{"formula": "MgPdYGe2", "sg": "I-4m2, tetragonal", "xc": "PBEsol+SOC", "density of electronic states g(E) within roughly 0.2 eV on either side of the Fermi level [states/eV per atom]": 0.217}
{"formula": "ordered NbRhSb0.25As0.75", "sg": "P-43m, cubic", "xc": "GGA-PBEsol", "vL (polycrystal) [km/s]": 4.921, "transverse sound velocity vt of the polycrystalline aggregate [km/s]": 1.668, "elastic Debye temperature θD [K]": 216.2}
{"formula": "Zn2SiO4", "sg": "I-42m", "case": "at 6 GPa", "xc": "rigid-ion Morse (force field)", "volume per atom [Å^3/atom]": 11.8, "lab value": "Zn2SiO4 (R-3) at ambient pressure: volume = 12.42 Å³/atom (diffraction)"}
{"formula": "wurtzite zinc sulfide", "case": "uniaxially strained by -1.6% along [11-20]", "xc": "GGA-PBEsol", "remark": "without LO-TO splitting", "highest Γ-point phonon frequency [1/cm]": 339, "lab value": "unstrained ZnS (F-43m): highest zone-centre phonon = 277 cm⁻¹ (Raman scattering at room temperature)"}